Simulation summary

Q: What does LDA give for a neutral C interstitial in carbon (C) in R-3m (36-atom cell) (remark: doubtful: the moment doesn't fit the electron count, so bands are partly filled on this k-mesh)?
A: The net spin magnetic moment per cell is 1.394 μ_B and the largest on-site spin moment is 0.319 μ_B.

Task: estimate the LDA result for a (110) slab of silicon (Si) (11.5 Å film, hydrogen-capped).
Answer: VBM depth below vacuum 4.80 eV

Experimentally, Pb0.8Sn0.2Se (alloy, Fm-3m) has a highest zone-centre phonon of 49 cm⁻¹ (film, 300 K, infrared reflectance).
Q: What does PET-OMat-S (machine-learned potential) give for Pb4SnSe5 in I4/mmm (remark: without LO-TO splitting)?
A: The highest phonon wavenumber at q = 0 (without LO–TO splitting) is 138 1/cm.

Q: What does PBE+D3(BJ) give for a substitutional I dopant in trigonal tellurium (under +1% of biaxial strain in the (0001) plane, 11.1% I)?
A: The lattice constant c is 5.875 Å, the average distance from the impurity site to the 2 nearest atoms is 3.300 Å and the atomic volume change ΔΩ/Ω_0 is -0.434 %.

Q: What does HSE06@PBE give for a neutral vacant S site (site 5 of 5) in CdZn5S5Se in P3m1 (36-atom cell)?
A: The calculated largest gap near E_F is 2.532 eV and the calculated E_LUMO − E_HOMO is 2.532 eV.

Q: What does PBEsol give for SrCaTi2O6 in I-42m?
A: The E_form is -3.27 eV/atom.

Q: What does PBE+D3(BJ) give for the (111) surface of cubic Ag2O in Pn-3m (8.1 Å film)?
A: The EA is 4.58 eV.

Q: What does PBE give for a Ge2SiN4(010) slab in P2_1/m (7.6 Å film)?
A: The calculated band gap is 0.91 eV.

Q: What does PBE0@PBE give for a 2D sheet of WMoS4 in Pmma (1 layer)?
A: The EA is 3.32 eV.

Task: estimate the optB88-vdW result for Te substituting for I in CsKHI in P4mm (1 in 8).
Answer: net spin magnetic moment per cell 1 μ_B and largest on-site spin moment 0.382 μ_B

Q: What does PBEsol give for a film with its surfaces parallel to the (0001) planes of vanadium disilicide (VSi2) (about 8 Å thick, with Ta for the outermost V)?
A: The mean NN distance is 2.498 Å, the vertical distance between the top and bottom atoms is 6.511 Å and the substituent–host NN distance in the slab is 2.526 Å.

Q: What does HSE06 give for the (11-20) surface of Al2NP in R3m (6.9 Å film)?
A: The calculated lowest direct bandgap is 2.205 eV.